Formula, Space group, Case, Theory, Remark, Result, expt.
trigonal Sn2CuPt, P-3m1, -, optB86b-vdW, -, E_form -0.35 eV per atom, -
tetragonal Fe3Co, P4/mmm, -0.75% biaxial strain in the (001) plane, MACE-MPA-0 (machine-learned potential), -, volume per atom 11.7 Å³/atom, -
face-centered cubic iridium, -, at 3 GPa, MACE-MPA-0 (machine-learned potential), -, volume per atom 14.2 Å³/atom, Ir (Fm-3m) at ambient pressure: volume 14.15 Å³/atom (diffraction)
orthorhombic Nb2FePbO7, Cmc2_1, -, PBE+U, -, volume per atom 15.0 Å³/atom, -
rhombohedral GaAlCO, R3m, at 20 GPa, PBE, -, volume per atom 10.9 Å³/atom, -
orthorhombic GeZrO3, Amm2, -, PBEsol, without LO-TO splitting, highest phonon wavenumber at q = 0 (without LO–TO splitting) 616 cm^-1, -
cubic perovskite barium ruthenium trioxide, -, +2.25% shear strain between [110] and [001], PBE, -, DOS within ~0.2 eV of EF 0.443 states/eV per atom; spin polarization ratio near the Fermi energy -5.69 %; largest on-site spin moment 1.462 μ_B, -
CuPSe2, R3m, -, SevenNet-0 (machine-learned potential), -, E_form 0.03 eV per atom, -
cubic Co (cobalt metal), Fm-3m, -, PBEsol, doubtful, elastic stiffness constant C12 196.6 GPa; Poisson's ratio from the Hill-averaged bulk and shear moduli 0.292; isotropic aggregate VP 6.536 km s⁻¹, "C12 160 GPa (298 K), Poisson's ratio 0.337 (β (fcc), 298 K); Co (P63/mmc): longitudinal speed of sound 5.732 km/s"
hexagonal B3N2Sb, P-6m2, -, r²SCAN+rVV10, doubtful, DOS within ~0.4 eV of EF 0.143 states/eV per atom, -
Hf3ZrN2, Immm, -, LDA, doubtful: it includes the strain energy of another functional's geometry, E_form -1.66 eV per atom, -
PtCo3GeSi3, Pm, -1.2% biaxial strain in the (001) plane, PBE, -, maximum first-shell Ge–neighbour separation r_max 2.758 Å; (001) out-of-plane strain 1.122 %, -
orthorhombic MoTi, Cmmm, "+3% uniaxial strain along [001], other dimensions held", EAM (force field), doubtful: it relaxed to a cell whose proportions differ from the given one's by over 8%, energy difference ΔE with respect to the unstrained lattice 12.29 meV/atom; longitudinal stress in uniaxial tension (+) or compression (−) 7.685 GPa, -
rhombohedral LiAgSbNbO6, R3, -, SevenNet-l3i5+D3(BJ) (machine-learned potential), -, E_form -1.74 eV per atom, -
monoclinic Ni6FeOs, C2/m, -, r2SCAN, doubtful: it includes the strain energy of another functional's geometry, E_form 0.04 eV per atom, -
hexagonal Ga2SeS, P6_3mc, -2% uniaxial strain along [1-100], PBEsol+D3, -, directionally averaged hole effective mass (harmonic mean) 0.302 m_e; energy difference ΔE with respect to the unstrained lattice 2.918 meV/atom; longitudinal stress in uniaxial tension (+) or compression (−) -1.967 GPa, -